formula	symmetry	case	observed	functional	remark	result
yttrium tetraboride	P4/mbm	(101) slab, film thickness 6.9 Å	-	r2SCAN	-	density of electronic states g(E) within roughly 0.2 eV on either side of the Fermi level 0.159 states/eV per atom
Fe6GaSi	P4/mmm	-	-	MACE-MPA-0 (machine-learned potential)	-	cell volume per atom 11.8 Å³ per atom
La3Pt2Si4	C2/m	neutral La-on-Pt antisite (La_Pt), calculated in a cell of 27 atoms	-	HSE06	-	density of electronic states g(E) within roughly 0.4 eV on either side of the Fermi level 0.427 states/eV per atom
Zr2TiS6	P-3m1	neutral Zr-on-Ti antisite (Zr_Ti), 36-atom host supercell, chemical potentials taken from the elemental phases	-	SevenNet-0+D3(BJ) (machine-learned potential)	-	formation energy -0.73 eV
SnGe	P-1	Sb substituting for Sn (site 2 of 3), 1 in 12	-	r2SCAN	-	ΔE_sub 0.48 eV
Y2PtTe	-	(11-20)-oriented slab, approximately 12 Å thick, indexed in the ordered unit cell, with Pd on the outermost Pt sites	-	r2SCAN	-	workfunction 3.33 eV
gamma-Y2Si2O7	P21/c	In substituting for Si, 1 in 8	-	LDA	-	calculated maximum gap around the Fermi energy 4.283 eV; calculated E_LUMO − E_HOMO 0.000 eV
Sr2HfAlO6	Fm-3m	Ca replacing Sr (Ca_Sr), 1/8 substitution	-	MS-B86bl	-	density of electronic states g(E) within roughly 0.4 eV on either side of the Fermi level 0.462 states/eV per atom
Au4In3Sb	Pmm2	Hg replacing Au (Hg_Au) (next to 2 Au, 3 In and 4 Sb), 1/16 substitution	-	SCAN+rVV10	doubtful: it includes the strain energy of another functional's geometry	ΔE_sub 0.55 eV
TiV3O8	P1	Al replacing vanadium (Al_V) (site 1 of 3), 1/9 substitution	-	LDA	-	density of electronic states g(E) within roughly 0.4 eV on either side of the Fermi level 0.389 states/eV per atom; spin polarization ratio near the Fermi energy 77.25 %; total magnetization of the cell 6.999 μB; largest local magnetic moment (spin contribution) 1.127 μB
Mg4Pt2GaGe	P-6m2	(11-20) slab, film thickness 8.7 Å	-	HSE06	-	workfunction 4.21 eV
TaNi6Cu5	P2/m	-	-	EAM (force field)	-	cell volume per atom 11.6 Å³ per atom
SnSb3Te6	-	Cl substituting for Te (site 3 of 6) in a sheet, 1 in 12	-	vdW-DF-cx	-	density of electronic states g(E) within roughly 0.4 eV on either side of the Fermi level 0.329 states/eV per atom
celestine (strontium sulfate)	-	(001) slab, film thickness 6.9 Å	-	r2SCAN	-	ionization energy 7.48 eV
AgInBi	Immm	(001) surface, 5.9 Å film	-	HISS	-	workfunction 4.29 eV
Sr2TaNbO6	Fm-3m	-	-	LDA	-	density of electronic states g(E) within roughly 0.4 eV on either side of the Fermi level 0.247 states/eV per atom
orthorhombic strontium stannate	Pnma	-	a = 5.697, b = 8.052, c = 5.699 Å (diffraction, on the paper's own axes)	HSE06	-	unit cell dimension a 5.724 Å; b 8.073 Å; unit cell dimension c 5.706 Å
Sc6Sn2O	P-3m1	neutral H interstitial defect (H_i), calculated in a cell of 27 atoms	-	PBEsol	-	density of electronic states g(E) within roughly 0.4 eV on either side of the Fermi level 1.065 states/eV per atom
Co5Si	P4/mmm	(101) surface, 5.0 Å film	-	r2SCAN	-	surface energy per unit area 2.44 J/m2
copper aluminum ditelluride	-	neutral Al vacancy (V_Al) in a sheet, 36-atom host supercell, chemical potentials taken from the elemental phases	-	PET-OMat-S (machine-learned potential)	-	formation energy 1.98 eV
La3Pt2NiSn3	P-62m	-	-	HSE06	-	calculated band gap 0.00 eV
NbTi2Sn2S10	C2/m	sheet, 1 layer	-	HSE06+D3(BJ)	-	calculated band gap 0.00 eV
ordered CuTe0.5Se1.5	Cc	-	-	PET-OMat-S (machine-learned potential)	-	cell volume per atom 23.7 Å³ per atom
NbIr2Cu	I4/mmm	-	-	vdW-DF3-opt1	-	calculated band gap 0.00 eV
FePt4	R-3m	(10-11) slab, film thickness 9.4 Å	-	PBEsol	-	net magnetization 0.68 Bohr magnetons per atom
Co2HfSi2	I4/mmm	As replacing Co (As_Co), 1/10 substitution	-	r2SCAN	-	ΔE_sub 3.46 eV
molybdenum iron boride	P4/mbm	C replacing B (C_B), 1/12 substitution	-	PBEsol	-	ΔE_sub 1.69 eV
monoclinic hafnium oxide	P21/c	Ce replacing Hf (Ce_Hf), 1/8 substitution	-	MS0	doubtful: it includes the strain energy of another functional's geometry	ΔE_sub 1.08 eV
Y3Zn2Ga	C2/m	-	-	PBEsol	-	density of electronic states g(E) within roughly 0.4 eV on either side of the Fermi level 0.789 states/eV per atom; Hill shear modulus 38.67 GPa; modulus of elasticity (Hill average) 97.87 GPa; Poisson's ratio νH in the Hill approximation 0.265; longitudinal sound velocity vl (polycrystalline) 4.528 km s⁻¹; polycrystalline transverse sound velocity 2.559 km s⁻¹
Nb4ZnSi	P4/mcc	-	-	OFR2	-	calculated band gap 0.00 eV
Sn2PtS4Se2	Cm	sheet, 1 layer	-	HISS	-	calculated band gap 2.30 eV
AgSnBi	I4mm	-	-	PBEsol	-	wavenumber of the lowest-lying optical phonon at the Brillouin zone centre (negative if imaginary) 28.74 cm-1